{"formula": "Cs1 Hf2 La1 Se6", "sg": "P-6m2", "xc": "LAK", "remark": "doubtful: it includes the strain energy of another functional's geometry", "formation energy [eV/atom]": -1.44}
{"formula": "Be2TaVGa2", "sg": "P-6m2", "xc": "MACE-MPA-0 (machine-learned potential)", "lowest optical-branch frequency at the BZ center (negative for an imaginary mode) [cm⁻¹]": 145.8}
{"formula": "H1 Na1 O4 S1", "sg": "P21/c", "xc": "r²SCAN", "average volume per atom [Å3/atom]": 11.6}
{"formula": "Ni1 O1", "sg": "P4/nmm", "xc": "vdW-DF2", "density of electronic states g(E) within roughly 0.4 eV on either side of the Fermi level [states/eV per atom]": 1.031, "frequency of the highest optical mode at Γ in the computed cell [cm⁻¹]": 558.9}
{"formula": "Hf1 K2 Mg1 O4", "sg": "C2/m", "case": "-1% uniaxial strain along [001]", "xc": "GGA-PBEsol", "longest K–neighbour distance in the first coordination sphere [Å]": 2.687, "mean transverse strain ε_trans [%]": 0.214}
{"formula": "FeCrSiGe", "sg": "P21", "case": "+1% biaxial strain in the (100) plane", "xc": "WC", "net magnetic moment μ [μB/atom]": 0.32}
{"formula": "ordered Sn0.625Si0.375", "sg": "P3m1", "case": "at 2 GPa", "xc": "GGA-PBEsol", "density of electronic states g(E) within roughly 0.2 eV on either side of the Fermi level [states/eV per atom]": 0.188}
{"formula": "In1 N4 Sc2 Y1", "sg": "Pmm2", "case": "+2.4% biaxial strain in the (001) plane", "xc": "SevenNet-0 (machine-learned potential)", "energy relative to the unstrained structure [meV atom⁻¹]": 15.54, "⟨σ_∥⟩ (tension positive) [GPa]": 8.049}
{"formula": "Ga1 N3 Sc1 Y1", "sg": "P3m1", "case": "-3.6% biaxial strain in the (0001) plane, other dimensions held", "xc": "GGA-PBEsol", "static dielectric constant ε_0": 40.2}
{"formula": "Cd1 Pb4 S4 Se1", "sg": "Cm", "xc": "GGA-PBEsol", "average volume per atom [Å3/atom]": 25.0}
{"formula": "Pd2Au3Cu2Si3", "sg": "P2/m", "case": "-0.8% uniaxial strain along [010]", "xc": "MACE-MPA-0 (machine-learned potential)", "average volume per atom [Å3/atom]": 15.8}
{"formula": "Ag2 Cd1", "sg": "Immm", "case": "+2.4% biaxial strain in the (001) plane", "xc": "PET-OMat-S (machine-learned potential)", "energy relative to the unstrained structure [meV atom⁻¹]": 6.943, "⟨σ_∥⟩ (tension positive) [GPa]": 2.426}
{"formula": "Ge1 Li1 O5 Ta1", "sg": "C2/c", "xc": "GLLB-SC", "calculated E_gap [eV]": 6.53}
{"formula": "BaBrI", "sg": "F-43m", "case": "at 4 GPa", "xc": "PBE0", "calculated smallest direct gap [eV]": 5.718, "lab value": "BaBrI (Pnma) at ambient pressure: optical gap = 5.3 eV (78 K)"}
{"formula": "P1 Ru2", "sg": "Pnma", "case": "-1% biaxial strain in the (001) plane", "xc": "GGA-PBEsol", "average volume per atom [Å3/atom]": 12.8, "lab value": "unstrained P1 Ru2 (Pnma): volume = 13.09 Å³/atom (diffraction)"}
{"formula": "C9 Si7", "sg": "Pmm2", "case": "at 2 GPa", "xc": "r2SCAN+rVV10", "longest C–neighbour distance in the first coordination sphere [Å]": 1.713, "change in cell volume [%]": -4.602}
{"formula": "Li4GeSiP4", "sg": "Amm2", "xc": "SevenNet-l3i5 (machine-learned potential)", "remark": "doubtful: it relaxed to a cell whose proportions differ from the given one's by over 8%; without LO-TO splitting", "maximum zone-center phonon frequency (no LO-TO splitting) [cm⁻¹]": 511}
{"formula": "ordered Mg0.25Zn0.75S0.5Se0.5", "sg": "Cm", "xc": "DFT-LDA", "formation energy [eV/atom]": -0.86}
{"formula": "Si2 V1 Zr1", "sg": "Pmmm", "xc": "MACE-MPA-0 (machine-learned potential)", "average volume per atom [Å3/atom]": 15.4}
{"formula": "C1 N2 Ta6", "sg": "C2/m", "xc": "SCAN", "density of electronic states g(E) within roughly 0.2 eV on either side of the Fermi level [states/eV per atom]": 0.401}
{"formula": "ordered Hf0.4Zr0.6Se2", "sg": "R-3m", "xc": "MACE-MPA-0 (machine-learned potential)", "bulk modulus [GPa]": 84}
{"formula": "ordered FeSe0.5Te0.5", "sg": "P4mm", "xc": "rev-vdW-DF2", "net magnetic moment μ [μB/atom]": 0.87}
{"formula": "Li2S3", "sg": "Cmc21", "xc": "GGA-PBE", "calculated smallest direct gap [eV]": 1.886}
{"formula": "Ba1 O6 Sn1 Sr1 Zr1", "sg": "F-43m", "case": "+2% biaxial strain in the (001) plane", "xc": "DFT-LDA", "calculated E_gap [eV]": 4.28}
{"formula": "S2 Zr1", "sg": "Fm-3m", "xc": "GGA-PBEsol", "density ρ [g/cm3]": 4.351, "mean nearest-neighbour (NN) spacing [Å]": 2.680, "a [Å]": 6.190, "shortest Zr–X distance (X any atom) [Å]": 2.680, "lab value": "S2 Zr1 (hexagonal, P-3m1): density = 3.87 g/cm³"}
{"formula": "bcc Sb", "xc": "PBE+D3(BJ)", "bulk modulus [GPa]": 66, "lab value": "Sb (R-3m): bulk modulus = 38 GPa (adiabatic, ultrasonics)"}
{"formula": "Hf1 Se2 Te2 W1", "case": "sheet", "xc": "GGA-PBEsol", "density of electronic states g(E) within roughly 0.2 eV on either side of the Fermi level [states/eV per atom]": 0.589}
{"formula": "ordered PbHf0.5Ti0.5O3", "sg": "P4/mmm", "case": "at 6 GPa", "xc": "optB86b-vdW", "direction-averaged hole mass m_h (harmonic mean) [m₀]": 0.432}
{"formula": "Pd1 Pt2", "sg": "Immm", "xc": "vdW-DF2", "average volume per atom [Å3/atom]": 17.2}
{"formula": "Mo1 N5 Zr4", "sg": "R-3m", "xc": "GGA-PBE", "average volume per atom [Å3/atom]": 11.7}
{"formula": "Ba1 Cu1 O3 Sr1", "sg": "Imm2", "case": "-2.25% biaxial strain in the (001) plane, other dimensions held", "xc": "DFT-LDA", "density of electronic states g(E) within roughly 0.2 eV on either side of the Fermi level [states/eV per atom]": 0.118}
{"formula": "niccolite (NiAs)", "xc": "GGA-PBE", "density ρ [g/cm3]": 7.621, "mean nearest-neighbour (NN) spacing [Å]": 2.456, "a [Å]": 3.649, "lattice parameter c [Å]": 5.051, "Ni-site bond length averaged over the 8 nearest neighbours [Å]": 2.473, "lab value": "density = 7.57 g/cm³ (hexagonal), a = 3.618, c = 5.034 Å (niccolite, 298 K, X-ray diffraction)"}